First-principles data

Crystal & Symmetry & System & Theory & Volume [Å³/atom] & experimental value \\
\hline
BaCu2Se2 & I4/mmm & -1.5% (001) biaxial strain & DFT (PBE) & 22 & unstrained BaCu2Se2 (I4/mmm): volume 21.52 Å³/atom (diffraction) \\